DFT results

Within PET-OMat-S (machine-learned potential), the Cu_i (q = 0) defect in In2MnZr2S6 (C2/m, No. 12) (33-atom cell, from the pure elements) (remark: not the ground state) is found to have a defect formation energy of 0.67 eV.
The (010) surface of Rb2AgCl7 (C2/m) (10.3 Å film) was studied in HISS, where its electron affinity equals 6.11 eV.
Ti substituting for Nb in Nb4O5 (P42/nmc) (1 in 16) was studied in r²SCAN+SOC, where its density of states within about 0.4 eV of the Fermi level equals 0.322 states/eV per atom.
a WTi2SiC4(11-20) slab (P3m1, No. 156) (6.5 Å film) was studied in r2SCAN, where its calculated smallest direct gap equals 0.362 eV.
Within HSE06, a GaAl3AsSb3(11-20) slab (P3m1, No. 156) (6.4 Å film) is found to have an ionization potential of 5.49 eV.
Within PBEsol, Hf4NiAl (P4/mcc) is found to have a calculated band gap of 0.00 eV.
a Ti3IrRh2(110) slab (P4/mmm, No. 123) (8.2 Å film) was studied in MACE-MPA-0 (machine-learned potential), where its surface energy equals 2.07 J/m².
Within PBEsol+SOC, gamma′-Co4N is found to have a density of states within about 0.4 eV of the Fermi level of 1.229 states/eV per atom, a largest spin moment on one atom of 1.898 μB and a largest orbital moment on one atom, in size of 0.146 μB. As measured, Co4N (Pm-3m) has an ordered moment of 1.43 μB (film, for Co, 300 K, XMCD).